Calculations on Ta3NbRu4 (space group I4/mmm) (+1.6% uniaxial strain along [110], other dimensions held) with vdW-DF3-opt2 yield an electronic density of states near the Fermi level (within about 0.2 eV) of 0.871 states/eV per atom.
With r2SCAN meta-GGA, we obtain for triclinic SnPTe$_{3}$ (space group P$\bar{1}$) a ΔE$_{f}$ of 0.02 eV atom⁻¹.
With optB86b-vdW, we obtain for α-perfluoromethane (space group C2/c) (at 1.5 GPa) a calculated band gap of 9.73 eV.
With M06-SX, we obtain for cubic Cu$_{7}$Cd (space group Fm$\bar{3}$m) a calculated band gap of 0.00 eV.
Calculations on orthorhombic Sn$_{6}$SiGe$_{3}$ (space group Imm2) with r2SCAN meta-GGA yield an atomic volume of 29.7 Å^3/atom.
Calculations on tetragonal Ti$_{5}$Nb$_{4}$Al (space group P4/mmm) with GGA-PBEsol yield a lowest ω$_{opt}$(Γ) (< 0 if imaginary) of 42.72 cm⁻¹.
Calculations on TaTiRu10 (space group Pmmm) with r2SCAN meta-GGA yield a density of 12.10 g/cm3, a ⟨d$_{NN}$⟩ of 2.631 Å, a length of lattice vector a of 3.794 Å, a lattice constant b of 3.814 Å, a c of 11.76 Å and a mean distance d$_{avg}$ of the 12 nearest atoms from the Ru site of 2.710 Å.
With HSE06+D3, we obtain for C2H12Ga2N2 (space group P21/c) a shortest Ga–neighbor distance in the first coordination shell of 1.570 Å and a distance from gallium to the furthest atom in its first coordination sphere of 1.584 Å.
Calculations on cubic HfRuRhIn (space group P$\bar{4}$3m) (+1.5% biaxial strain in the (111) plane) with GGA-PBEsol yield a strain energy E$_{s}$ of 8.345 meV/atom and an average in-plane stress (tensile positive) of 5.541 GPa.
Calculations on tetragonal YUO$_{4}$ (space group I4$_{1}$/amd) with SevenNet-0 (machine-learned potential) yield a lowest ω$_{opt}$(Γ) (< 0 if imaginary) of 109.9 cm⁻¹.
With vdW-DF, we obtain for rhombohedral Zn$_{2}$SnGeO$_{6}$ (space group R3) a ΔE$_{f}$ of -1.52 eV atom⁻¹.
With MACE-MPA-0 (machine-learned potential), we obtain for monoclinic Cu$_{2}$HgIn$_{2}$S$_{5}$ (space group Cm) a Voigt–Reuss–Hill shear modulus of 20.35 GPa, a polycrystalline Young's modulus (Hill) of 54.61 GPa, a Poisson's ratio ν$_{H}$ in the Hill approximation of 0.342, a v$_{L}$ (polycrystal) of 4.040 km s⁻¹, a polycrystalline transverse sound velocity of 1.980 km s⁻¹ and a θ$_{D}$^el of 232.9 K.
With r2SCAN meta-GGA, we obtain for orthorhombic In$_{5}$N$_{2}$Sb$_{3}$ (space group Imm2) (-1.6% uniaxial strain along [010]) an atomic volume of 23.6 Å^3/atom.
Calculations on tetragonal ScPtAg$_{2}$ (space group P4/mmm) with r²SCAN-L yield an electronic density of states near the Fermi level (within about 0.2 eV) of 0.668 states/eV per atom and an average v$_{F}$ of 4.424 10⁵ m/s.
With r2SCAN meta-GGA, we obtain for tetragonal SiGe$_{9}$ (space group I$\bar{4}$m2) a directional harmonic mean hole mass ⟨1/m$_{h}$*⟩⁻¹ of 0.074 m_0.
With r²SCAN-L, we obtain for U2N2Se (space group P-3m1) an atomic volume of 18.1 Å^3/atom.
In the lab, MoS2 (R3m) at ambient pressure shows a volume of 17.61 Å³/atom (diffraction). With HSE06+D3(BJ), we obtain for 1T-moly disulfide (at 1 GPa) an atomic volume of 16.1 Å^3/atom.
Calculations on tetragonal Sc$_{2}$CoGa (space group P4/mmm) with MS-B86bl yield an electronic density of states near the Fermi level (within about 0.2 eV) of 0.472 states/eV per atom, an average v$_{F}$ of 4.420 10⁵ m/s, a spin polarization near the Fermi level of 15.74 % and a highest spin moment of any atom of 1.386 μ_B.
Calculations on cubic Nb$_{3}$Ag (space group Pm$\bar{3}$n) with optB88-vdW (remark: without LO-TO splitting) yield a highest Γ-point phonon frequency of 214 cm⁻¹.
With HSE06 hybrid DFT, we obtain for Ta2Rh2GaAl (space group P-6m2) an electronic density of states near the Fermi level (within about 0.2 eV) of 0.337 states/eV per atom.
With GGA-PBEsol, we obtain for monoclinic Ga$_{2}$Si$_{2}$Se$_{7}$ (space group C2/m) a lowest ω$_{opt}$(Γ) (< 0 if imaginary) of -125.5 cm⁻¹.
Calculations on tetragonal NbZn$_{2}$In (space group P4/mmm) with MS-B86bl yield an atomic volume of 16.8 Å^3/atom.
With HSE06+D3, we obtain for monoclinic InSH (space group Pm) (+2% uniaxial strain along [001], other dimensions held) a calculated band gap of 2.42 eV.
With HSE06 hybrid DFT, we obtain for tetragonal CrZr$_{2}$NbN$_{4}$ (space group I$\bar{4}$m2) (spins alternating (101) planes) a calculated band gap of 0.00 eV.